DFT-PBEsol gives a neutral O vacancy in Ge2N2O [Cmc21] (vs. pure elements, 30 atoms/cell) (remark: doubtful) a formation energy E_f of 3.19 eV.
WC predicts that β-Mg2Si has a G_VRH of 48.49 GPa, a VRH Young's modulus of 114.1 GPa, a second-order elastic constant C11 of 125.5 GPa, a second-order elastic constant C12 of 25.60 GPa, a second-order elastic constant C44 of 47.55 GPa and an isotropic Poisson ratio (VRH) of 0.177. Measurements on it find a shear modulus of 47.6 GPa (Voigt average from measured stiffnesses), a Young's modulus of 117 GPa, a C11 of 121 GPa, a C12 of 22 GPa, a C44 of 46.4 GPa and a Poisson's ratio of 0.18.
DFT-HSE06 predicts that brookite TiO2 (010) (t_film = 9.3 Å) has an electron affinity (EA) of 4.83 eV. In experiments on TiO2 (rutile, P42/mnm), the electron affinity is 4 eV (single crystal, derived from Au barrier height, assuming effective mass 9 m0, Au Schottky barrier).
DFT-PBEsol predicts that h-WO3 (11-20) [P6/mmm] (t_film = 12.3 Å) has a calculated band-gap energy of 0.18 eV. Measurements on WO3 (hexagonal, P6/mmm) find an optical gap of 3.17 eV (nanostructure, hydrothermal nanosheet film grown with 20% ethanol, UV-Vis Tauc plot).
WC gives Sb substituting for Se (site 3 of 5) in a sheet of Sn3SSe5 (1 in 15) a calculated widest gap in the density of states around EF of 0.201 eV and a calculated highest occupied to lowest unoccupied eigenvalue gap of 0.000 eV.
DFT-PBEsol predicts that TiAlN2 [P3m1] has a frequency of the lowest Γ-point optical mode (negative values denote imaginary frequencies) of 188.9 1/cm.
DFT-PBEsol gives In substituting for Si (site 2 of 2) in SnSi2Ge3 [P3m1] (1 in 8) a density of states within about 0.4 eV of the Fermi energy of 0.133 states/eV per atom.
optB88-vdW predicts that alpha-ZrSi (100) [Pnma] (t_film = 13.9 Å) has a density of states within about 0.2 eV of the Fermi energy of 0.560 states/eV per atom.
MACE-MPA-0+D3(BJ) (machine-learned potential) predicts that Li3AgCl3Br (100) [I4mm] (t_film = 12.9 Å) has a γ_surf of 0.33 J/m².
DFT-PBE predicts that HfZrSi2 [P21/m] has a density of states within about 0.2 eV of the Fermi energy of 0.242 states/eV per atom.
DFT-PBEsol predicts that CuO [P42/mmc] has a volume per atom of 10.7 Å3/atom. When CuO (C2/c) is measured, the volume is 10.13 Å³/atom (diffraction).
DFT-r2SCAN gives a neutral C vacancy (site 2 of 2) in 4H-SiC [P63mc] (72-atom cell) a calculated widest gap in the density of states around EF of 1.283 eV and a calculated highest occupied to lowest unoccupied eigenvalue gap of 0.000 eV. Measurements on undoped SiC (4H, P63mc) find a band gap of 3.23 eV (indirect).
DFT-PBE predicts that SnGeO4 (100) [P-421m] (t_film = 9.2 Å) has an electron affinity (EA) of 6.19 eV.
DFT-PBE gives LuZrPt3Au [Cm] a ΔHf of -0.94 eV per atom.
DFT-r2SCAN gives c-Si (001) (H-passivated thin film, t = 6.8 Å) a calculated smallest valence-to-conduction band gap at the same k-point of 1.927 eV. In experiments on bulk Si (Fd-3m), the smallest direct gap is 3.48 eV.
DFT-PBEsol predicts that a neutral N vacancy in θ-TaN [P-6m2] (-1% biaxial (0001) strain, 36-atom supercell, Ta-rich conditions) has a formation energy E_f of 2.46 eV.
SevenNet-0 (machine-learned potential) gives Cs2Pd3Se4 [Fmmm] a ΔHf of -0.76 eV per atom.
MACE-MPA-0+D3(BJ) (machine-learned potential) predicts that neutral antisite Ge on the Si sublattice in GeSiO4 [Pc] (vs. pure elements, 24 atoms/cell) has a formation energy E_f of 3.49 eV.
DFT-PBE gives a neutral O vacancy (next to 2 Al and 2 Co) in Co3Al2GeO8 [Imm2] (28-atom cell) (remark: doubtful) a density of states within about 0.4 eV of the Fermi energy of 0.461 states/eV per atom and a spin polarization near the Fermi level of -7.79 %.
DFT-r2SCAN gives a sheet of Hf2ZrTiS8 a ΔE_mix vs. isostructural 2D Hf3TiS8 and 2D Zr3TiS8 of 0.686 meV per atom.
revPBE gives a neutral Cu vacancy (next to 1 Al and 11 Cu) in Cu3Al [P21/m] (32-atom supercell, Cu-rich conditions) (remark: doubtful: it includes the strain energy of another functional's geometry) a formation energy E_f of 1.11 eV.
DFT-PBEsol gives B1 ZnO (110) (t_film = 9.1 Å) a mean distance to the closest neighbouring atom of 2.042 Å, a film thickness measured between the outermost atomic centers of 7.438 Å and a shortest nearest-neighbor distance of 2.019 Å.
PET-OMat-S (machine-learned potential) gives CoCrSi2 (001) [P21] (t_film = 13.6 Å) a γ_surf of 2.10 J/m².
DFT-r2SCAN gives Zr substituting for vanadium in Hf2V2GeSi [P4mm] (1 out of 8) a density of states within about 0.4 eV of the Fermi energy of 0.453 states/eV per atom.
r2SCAN+rVV10 gives Heusler MnNi2Sb (110) [Fm-3m] (t_film = 6.3 Å) an E_vac − EF of 4.60 eV.
r2SCAN+SOC gives the (001) surface of HfTiN2 [Pmmn] (12.5 Å film) a density of states within about 0.2 eV of the Fermi energy of 0.527 states/eV per atom.
DFT-r2SCAN predicts that a neutral Se vacancy in a sheet of GeSSe (36-atom supercell) (remark: doubtful) has an E_vac − EF of 5.07 eV.
DFT-PBEsol gives a neutral O vacancy (next to 2 Al, 1 Ga and 1 Mg) in MgGaAlO4 [Imma] (vs. pure elements, 28 atoms/cell) a formation energy E_f of 6.08 eV.
DFT-PBE gives the (11-20) surface of Cd2Zn3S4Te [R3m] (8.1 Å film) a γ_surf of 0.14 J/m².
rigid-ion Morse (force field) gives Li2Al2SiGe3O12 [P1] a bulk elastic modulus of 113 GPa.
PBE+D3(BJ) gives Mg4CdO5 (010) [Immm] (t_film = 8.7 Å) an electron affinity (EA) of 2.75 eV.
revTPSS gives the (001) surface of SnS2 [Fd-3m] (5.2 Å film) (remark: doubtful: it includes the strain energy of another functional's geometry) a γ_surf of 0.33 J/m².